| Formula | Space group | Case | Functional | Remark | Result | experiment |
|---|---|---|---|---|---|---|
| As2 Ca3 P1 Rb1 Zn1 | Pmm2 | - | DFT (r2SCAN) | doubtful | hole mass (harmonic mean over directions) 0.801 m_e | - |
| AgCuZnGeTe4 | I-4 | +1.5% biaxial strain in the (001) plane | DFT (r2SCAN) | without LO-TO splitting | top optical phonon 214 cm⁻¹ | - |
| Cu1 Ge2 In1 O6 | R3 | - | DFT-PBEsol | - | volume 10.2 Å³ per atom | - |
| Na2BaSrP2 | P-4m2 | - | DFT-PBEsol | - | elastic constant C13 17.27 GPa; elastic constant C33 63.23 GPa; elastic constant C44 10.44 GPa; Poisson's ratio (Hill average) 0.302; longitudinal speed of sound in a polycrystal 4.136 km/s; transverse speed of sound in a polycrystal 2.203 km/s | - |
| B3 P2 Sb1 | P3m1 | -0.5% biaxial strain in the (0001) plane | DFT (r2SCAN) | - | energy relative to the unstrained cell 0.848 meV/atom; mean in-plane stress, positive in tension -1.856 GPa | - |
| Ba1 O6 Pd1 S2 | C2/c | - | hybrid DFT (HSE06) | - | computed band gap 3.02 eV | - |
| potassium lithium cadmium oxide (KLiCdO₂) | P3m1 | - | DFT (r2SCAN) | - | density 4.363 g/cm³; mean distance to the nearest neighbour 2.233 Å; lattice constant a 3.487 Å; lattice constant c 6.883 Å; mean distance from the K site to its 9 nearest neighbours 2.819 Å | - |
| intermetallic W₃Al₅ | Pmmm | on the lattice of Nb3Al5 | DFT (r2SCAN) | - | density of states within about 0.2 eV of the Fermi level 0.656 states/eV per atom | - |
| lithium tin gallium fluoride (LiSnGaF₆) | P312 | - | HSE06+BSE | - | binding energy of the lowest direct exciton 1.096 eV; energy of the lowest bright exciton 4.300 eV; refractive index at 589 nm with excitons 1.803 | - |
| Mo4 N2 P1 Sn1 | P6̄m2 | - | DFT (r2SCAN) | - | density 8.332 g/cm³; mean distance to the nearest neighbour 2.281 Å; lattice constant a 3.303 Å; lattice constant c 11.84 Å; mean distance from the Mo site to its 3 nearest neighbours 2.200 Å | - |
| intermetallic KMgBi | P4/nmm | at 4 GPa | hybrid DFT (HSE06) | - | computed smallest direct gap 1.461 eV | KMgBi (P4/nmm) at ambient pressure: band gap = 0.02 eV (single crystal, 5.2 K, scanning tunnelling spectroscopy) |
| intermetallic LaAuZn₂Sn | I4mm | - | hybrid DFT (HSE06) | without LO-TO splitting | top optical phonon 174 cm⁻¹ | - |
| potassium thallium fluoride (K₃TlF₄) | Pm3̄m | - | DFT (r2SCAN) | - | mean electronic relative permittivity 2.475; long-wavelength refractive index (mean over directions) 1.573; birefringence (extraordinary less ordinary index) 0.000 | - |
| LuFeNO | P4/mmm | - | DFT-PBEsol | - | volume 11.4 Å³ per atom | - |
| Cu2MnTiS2Se2 | Fmm2 | - | r2SCAN+rVV10 | not the ground state | volume 20.5 Å³ per atom | - |
| orthorhombic tridymite (SiO₂) | C222₁ | +1.6% uniaxial strain along [100], other dimensions held | DFT-PBEsol | - | computed smallest direct gap 5.598 eV | unstrained SiO2 (P42/mnm): optical gap = 8.75 eV (single crystal, 290 K, optical absorption threshold) |
| intermetallic Zr₄NiSn | I422 | - | WC | doubtful: it includes the strain energy of another functional's geometry | energy of formation -0.34 eV per atom | - |
| BaSrAsI | R3m | - | r2SCAN+SOC | - | hole mass (harmonic mean over directions) 0.808 m_e | - |
| As1 S1 Sc2 | P6₃/mmc | - | hybrid DFT (HSE06) | - | computed band gap 0.00 eV | - |
| B1 Li1 Se2 | I4̄2d | at 3 GPa | hybrid DFT (HSE06) | - | computed smallest direct gap 2.613 eV | - |
| ordered YIn₀.₅Ga₀.₅ | Amm2 | - | DFT-PBEsol | - | energy of formation -0.59 eV per atom | - |
| CaCdSn2O6 | Imm2 | - | DFT (r2SCAN) | - | energy of formation -2.04 eV per atom | - |
| magnesium lanthanum yttrium nitride (MgLa₂YN) | P4/mmm | - | SevenNet-l3i5 (machine-learned potential) | - | bulk modulus 51 GPa | - |
| Be3 Se1 Te3 Zn1 | Pm | +1% biaxial strain in the (100) plane | DFT-PBEsol | without LO-TO splitting | top optical phonon 513 cm⁻¹ | - |